First-principles data

Formula & Symmetry & Case & Functional & Remark & Result & experiment \\
\hline
InGaAlN$_3$ & P-4m2 & Pmm2 atomic arrangement with 40% mixed pairs & DFT-PBEsol & doubtful: a label or description may not fit the structure that was computed & cell volume per atom 12 A^3/atom & - \\
CoPt$_2$Ni$_8$ & C2/m & biaxial ε$_∥$ = -1%, (010) plane & PET-OMat-S (machine-learned potential) & - & cell volume per atom 12 A^3/atom & - \\
ScSbS$_2$ & C2/c & - & DFT-r2SCAN & - & cell volume per atom 24 A^3/atom & - \\
CrPt$_4$Ni$_3$ & I4/mmm & ε_[001] = -1.2%, uniaxial & DFT-HSE06 & - & computed electronic band gap 0.0 eV & - \\
Ga$_5$N$_2$P$_2$As & Imm2 & ε_[010] = +2%, uniaxial & DFT-PBEsol & - & cell volume per atom 17 A^3/atom & - \\
Ba$_2$Sr$_4$N$_3$H$_3$ & C2/m & under biaxial strain of +1.5% in the (010) plane, other dimensions fixed & DFT-PBEsol & - & computed electronic band gap 1.7 eV & - \\
HfMo$_3$Cr$_2$N$_6$ & P3m1 & - & MACE-MPA-0 (machine-learned potential) & - & lowest zone-center optical phonon frequency (negative if imaginary) 70.60 cm^-1 & - \\
MnCoZn$_2$ & I4/mmm & - & WC & - & total magnetic moment per atom 1.1 Bohr magnetons per atom & - \\
D019 MoCo3 & P63/mmc & -2% uniaxial strain along [1-100] & SevenNet-0 (machine-learned potential) & - & cell volume per atom 12 A^3/atom & unstrained MoCo3 (P63/mmc): volume 11.69 Å³/atom (diffraction) \\
Ba2AlO4 & I4/mmm & - & SCAN+rVV10 & - & cell volume per atom 14 A^3/atom & - \\
Pd$_4$Co$_5$ & I4/mmm & - & PET-OMat-S (machine-learned potential) & without LO-TO splitting & highest-frequency Γ mode without LO–TO splitting 250 cm^-1 & - \\
Mn$_2$N (dimanganese nitride) & P-31m & ↑↑ spin arrangement & DFT-r2SCAN & - & total magnetic moment per atom 1.7 Bohr magnetons per atom & - \\
Sc$_4$YN$_5$ & I4/m & - & DFT (LDA) & - & computed electronic band gap 0.0 eV & - \\
K5PdAgO2 & P4/mmm & +2% uniaxial strain along [001], other dimensions held & DFT-HSE06 & - & computed minimum vertical band gap 1.017 eV; energy difference ΔE with respect to the unstrained lattice 1.859 meV atom⁻¹; σ$_{uniaxial}$ (tensile > 0) 1.058 GPa & - \\
Co3GeTe4 & I-42m & no spin & DFT-HSE06 & doubtful: it relaxed to a cell whose proportions differ from the given one's by over 8% & computed electronic band gap 0.0 eV & - \\
CuInSe2 & R-3m & -1.5% biaxial strain in the (0001) plane & DFT-r2SCAN & - & ε$_{zz}$ (z normal to the (0001) plane) 1.301 % & - \\